compound	space group	method	ΔHf [eV/atom]	experimental value
rhombohedral BiFeMnO6Sr	R3, #146	r²SCAN+U+rVV10	-2.06	-
Magnéli phase O9V5	P-1, #2	r²SCAN+U+rVV10	-2.50	formation enthalpy -3393 kJ/mol (powder, 298.15 K, combustion calorimetry)
Bi2SeS2	Pnma	HSE06+D3	-0.43	-
Pt4Cu3Sn	I4/mmm	r²SCAN	-0.28	-